Simulation summary

rSCAN predicts that Li2CN2 in I4/mmm has a volume of 11.7 Å3/atom. In experiments on it, the volume is 11.78 Å³/atom (diffraction).
DFT-PBEsol gives Au in Fm-3m a volume of 17.0 Å3/atom. As measured, Au (Fm-3m) has a volume of 16.88 Å³/atom (293 K, diffraction).
DFT-PBEsol predicts that cubic zinc telluride has a volume of 28.0 Å3/atom. In the lab, it shows a volume of 28.22 Å³/atom (diffraction).
DFT-PBEsol gives cesium auride (CsAu) in Pm-3m a volume of 35.8 Å3/atom. In experiments on CsAu (Pm-3m), the volume is 38.60 Å³/atom (293 K, diffraction).